r2SCAN gives Ag2AlGaCl2Br6 in P1, #1 an atomic volume of 31.9 Å3/atom.
PBEsol gives Be2Zn2CdSSe4 in Imm2 an atomic volume of 20.5 Å3/atom.
r2SCAN gives RuCoCu4Au3 in Imm2, #44 an atomic volume of 14.0 Å3/atom.
MACE-MPA-0 (machine-learned potential) predicts that ScAgSe2 in P-3m1, #164 has an atomic volume of 22.1 Å3/atom.
When LuS (Fm-3m) is measured, the volume is 19.12 Å³/atom (diffraction). PBEsol gives NaCl-type lutetium monosulfide an atomic volume of 18.7 Å3/atom.
MACE-MPA-0 (machine-learned potential) gives HfZr2O in C2, #5 an atomic volume of 17.9 Å3/atom.
HISS gives Ag7Au2 in C2/m, #12 an atomic volume of 17.6 Å3/atom.
r2SCAN predicts that BaYBi in I4/mmm, #139 has an atomic volume of 37.9 Å3/atom.
Experimentally, CaNiIn4 (Cmcm) has a volume of 22.13 Å³/atom (diffraction). r2SCAN predicts that CaNiIn4 in Cmcm, #63 has an atomic volume of 22.4 Å3/atom.
PBEsol predicts that AgInSn in P2/m has an atomic volume of 22.4 Å3/atom.
r2SCAN gives Cd4Hg4TeS7 in P1, #1 an atomic volume of 26.9 Å3/atom.
N12 predicts that Sc3Mn2IrGe3 in Amm2, #38 has an atomic volume of 15.5 Å3/atom.